{"formula": "Mn2PdGa8", "sg": "P4/mmm", "case": "double counting: fixed, bands: pbesol, kelvin: 600", "xc": "PBEsol+DMFT at 600 K with a fixed double counting, paramagnetic", "paramagnet's gap by DMFT [eV]": 0.0, "mass enhancement by DMFT": 1.52, "electronic heat capacity coefficient γ by DMFT, per formula unit [mJ/(mol K²)]": 23.4, "paramagnet's largest lasting local moment along one axis by DMFT [μB]": 0.71, "largest instantaneous local moment along one axis by DMFT [μB]": 2.10}
{"formula": "Ni3TiO5", "sg": "P3", "xc": "r2SCAN+U", "density [g/cm³]": 5.74, "energy above competing phases [meV/atom]": 49}
{"formula": "Pt4Ge", "sg": "I4/mmm", "xc": "DFT (PBEsol)", "volume [Å³ per atom]": 15.9}
{"formula": "Zn4O2NF", "sg": "I-4", "xc": "r2SCAN meta-GGA", "bulk modulus [GPa]": 125}
{"formula": "B6As", "sg": "Pmna", "experimental value": "B6As (R-3m): smallest direct gap = 3.46 eV (film, room-temperature spectroscopic ellipsometry)", "xc": "HSE06 hybrid DFT", "calculated least direct gap [eV]": 1.83}
{"formula": "CuNiF8", "sg": "Imm2", "xc": "r2SCAN meta-GGA", "calculated band gap [eV]": 0.11}
{"formula": "SiB2CS2", "sg": "R3m", "xc": "diffusion Monte Carlo on cohesion (with LDA's fixed nodes, against r2SCAN+rVV10)", "correction by diffusion Monte Carlo to the cohesive energy [eV per atom]": -0.15}
{"formula": "NaNbF6", "sg": "Fm-3m", "xc": "r2SCAN meta-GGA", "magnetic moment [μB per atom]": 0.00}
{"formula": "Lu2RuO6", "sg": "C2/c", "xc": "r2SCAN meta-GGA", "largest atomic moment [μB]": 0.84, "magnetisation [T]": 0.00, "lead of parallel spins over the best other order [meV per magnetic atom]": -19}
{"formula": "Mn7Ir4Pt", "sg": "P-4m2", "xc": "r2SCAN meta-GGA", "calculated band gap [eV]": 0.00}
{"formula": "ScTiPt2", "sg": "P2_1/m", "xc": "r2SCAN meta-GGA", "volume [Å³ per atom]": 17.3}
{"formula": "Cu2GaBS4", "sg": "I-42m", "xc": "r2SCAN+rVV10", "formation energy [eV per atom]": -0.55}